First-principles data

crystal; symmetry; system; measured; method; remark; computed band gap [eV]
WRuPtNi; I-4m2; -; -; DFT-r2SCAN; -; 0.0
NbCu2; No. 139; constrained to the NbNi2 lattice; -; HSEsol; -; 0.0
Sc2HfS4; No. 65; -; -; WC; -; 0.0
Ge2AsP; No. 109; -; -; mBEEF; -; 0.0
Ca2ZnWO6; No. 87; -; -; WC; -; 3.0
Ga2SnSi3O11; No. 1; -; -; DFT-PBEsol; -; 2.6
Pb3Ge2S3Se2; No. 160; -; -; DFT-HSE06; doubtful: the cells may differ in a second way, such as a distortion that only some of them made, so their differences needn't come from the stated change; 0.9
LuHfSbO6; No. 149; -; -; HISS; -; 6.0
PbSnSSe; No. 166; -; -; DFT (LDA); -; 0.0
AuSiAs; No. 160; -1.5% uniaxial strain parallel to [11-20]; -; DD-RSH-CAM; -; 1.2
ZrTa2Ru3; No. 123; -; -; DFT-PBEsol; -; 0.0
hexagonal GaTe; -; uniaxial ε_[1-100] = +2.4%, ε⊥ = 0; GaTe (P63/mmc): smallest direct gap 1.45 eV (film, optical transmission); HSE06+D3; -; 0.9